Cu2CdSnO4 (space group C2/m), -2.4% biaxial strain in the (100) plane | SevenNet-0+D3(BJ) (machine-learned potential) | volume: 13.7 Å³ per atom
Zn2STe (space group R3m) | Stillinger-Weber (force field) | bulk modulus: 95 GPa
LaSi2TaO8 (space group I-4m2, no. 119) | HSE06@PBE | calculated band gap: 4.96 eV
Ga6P4SbAs (space group Pm), -3.6% biaxial strain in the (001) plane | HSE06@PBE | calculated smallest direct gap: 0.806 eV
Ta2TiIrO8 (space group Imm2, no. 44) | DFT-PBE | energy of formation: -2.37 eV per atom
cinnabar-type HgSe (space group P3121), +3% biaxial strain in the (10-10) plane | DFT-PBEsol | lattice constant c: 9.981 Å | density: 8.860 g/cm³ | mean distance to the nearest neighbour: 2.542 Å | shortest distance from Hg to its first shell of neighbours: 2.537 Å | longest distance from Hg to its first shell of neighbours: 2.562 Å | strain normal to the (10-10) plane: -2.778 % [measured: unstrained HgSe (tiemannite, F-43m): density = 8.24 g/cm³ (calculated from X-ray cell)]
ordered Hf0.25Zr0.75S2 (space group Pmmm, no. 47) | DFT (r2SCAN) | density of states within about 0.4 eV of the Fermi level: 0.118 states/eV per atom
Zr3WRu2Si3 (space group Amm2, no. 38), (100) biaxial strain, ε∥ = +1.5%, ε⊥ = 0 | DFT-PBEsol | mean distance to the nearest neighbour: 2.590 Å | shortest distance from Ru to its first shell of neighbours: 2.436 Å | longest distance from Ru to its first shell of neighbours: 3.053 Å
C15b Be5Au | DFT-PBEsol | density of states within about 0.2 eV of the Fermi level: 0.154 states/eV per atom | shear modulus (Hill average): 125.4 GPa | Young's modulus (Hill average): 292.5 GPa | elastic constant C11: 327.7 GPa | elastic constant C12: 55.39 GPa | elastic constant C44: 118.7 GPa
ordered Ta0.5Nb0.5P (space group Imm2, no. 44), uniaxial strain ∥ [010]: +1% | DFT-PBEsol | energy relative to the unstrained cell: 1.271 meV/atom | uniaxial stress, positive in tension: 2.740 GPa
rhombohedral Sb (space group R-3m, no. 166), under 0.5 GPa pressure | DFT-PBEsol | lowest optical phonon at the zone centre (negative if imaginary): 89.79 cm⁻¹
InN, +2.4% (0001) biaxial strain | DFT-PBE | lowest optical phonon at the zone centre (negative if imaginary): 87.62 cm⁻¹
Pd, under 2.5 GPa pressure | DFT-PBEsol | volume: 14.4 Å³ per atom [measured: Pd (Fm-3m) at ambient pressure: volume = 14.71 Å³/atom (diffraction)]
tetragonal rutile VO2 | DFT (LDA) | density of states within about 0.2 eV of the Fermi level: 0.671 states/eV per atom | spin polarisation near the Fermi level: 43.83 % | largest spin moment on one atom: 0.833 μB
RuPbS4 (space group Cmmm, no. 65) | DFT-PBEsol | calculated band gap: 0.00 eV
WMoO6, sheet, +1.5% biaxial strain in its plane | DFT (r2SCAN) (remark: doubtful) | ionization potential: 8.24 eV
ZrPbS (space group P4/nmm), at 1 GPa | DFT-PBE | volume: 22.4 Å³ per atom
HfZrGe2O8 (space group Pm) | DFT (r2SCAN) | hole mass (harmonic mean over directions): 2.356 m_e
InI (space group F-43m, no. 216) | DFT-PBEsol | volume: 57.0 Å³ per atom [measured: InI (Cmcm): volume = 37.35 Å³/atom (diffraction)]
Pt2Co3AgAl6 (space group P-3m1) | DFT-PBE | energy of formation: -0.54 eV per atom
ordered Zr0.75Hf0.25O2 (space group P4/mmm, no. 123), under 4.5 GPa pressure | PET-OMAD-S+D3(BJ) (machine-learned potential) | volume: 10.4 Å³ per atom
GaP (space group R-3m, no. 166) | DFT-PBEsol | shear modulus (Hill average): 52.82 GPa | Young's modulus (Hill average): 129.4 GPa | energy relative to the zinc blende structure: 128.4 meV/atom | Poisson's ratio (Hill average): 0.225 | Vickers hardness (empirical estimate): 7.977 GPa [measured: GaP (F-43m): shear modulus = 56 GPa (polycrystal, 298 K), Young's modulus = 140 GPa, Poisson's ratio = 0.244 (isotropic average of measured elastic constants); GaP (zincblende, F-43m): Knoop hardness = 964 kgf/mm²]
CoO (space group R-3m, no. 166) | DFT-PBE (remark: doubtful: it includes the strain energy of another functional's geometry) | energy of formation: -0.75 eV per atom [measured: CoO (Fm-3m): formation enthalpy = -237.9 kJ/mol]
Cu3TaAs2I2 (space group Cc, no. 9) | PET-OMat-S (machine-learned potential) | volume: 25.4 Å³ per atom
AuCuHgI4 (space group P222, no. 16) | DFT-PBEsol | mean electron mass: 0.15 electron masses
t-HfO2 | LDA+U | mean electron mass: 0.86 electron masses
Pb2ZrSnO6 (space group R3m, no. 160), under 7.5 GPa pressure | CHGNet 0.3.0 (machine-learned potential) | volume: 14.0 Å³ per atom
rock-salt PbSe (space group Fm-3m, no. 225) | HSE03 | calculated smallest direct gap: 0.586 eV [measured: smallest direct gap = 0.29 eV (rocksalt, 300 K)]
β-Sn3N4 | DFT-PBEsol | shear modulus (Hill average): 32.12 GPa | Young's modulus (Hill average): 88.07 GPa | elastic constant C11: 142.9 GPa | elastic constant C12: 106.3 GPa | elastic constant C13: 69.94 GPa | elastic constant C33: 256.6 GPa [measured: Sn3N4 (γ, spinel, Fd-3m): shear modulus = 64 GPa (nanoindentation)]
SrEuTi2O6 (space group Fm-3m, no. 225), under 12 GPa pressure | WC | net moment: 0.68 μB per atom
AlB2P3 (space group Cmcm, no. 63), under 3 GPa pressure | DFT (LDA) | volume: 15.3 Å³ per atom
TaWMo2C4 (space group P-6m2, no. 187), uniaxial strain ∥ [1-100]: +3% | PET-OMat-S (machine-learned potential) | volume: 12.4 Å³ per atom